{"compound": "Ga1 In3 P4", "space_group": "I-42m", "method": "HSE", "calculated band gap [eV]": 1.6, "observed": "In0.75Ga0.25P (P63mc): band gap = 1.6 eV (nanostructure, 10 K, photoluminescence assigned to band-to-band emission)"}
{"compound": "Al3S4Cl", "space_group": "C2", "method": "HSE", "calculated band gap [eV]": 4.0}
{"compound": "Cu2CdSiTeS3", "space_group": "Cm", "method": "HSE", "calculated band gap [eV]": 1.7}
{"compound": "TiP2O7 (titanium(IV) pyrophosphate)", "space_group": "P-1", "method": "HSE", "calculated band gap [eV]": 4.8}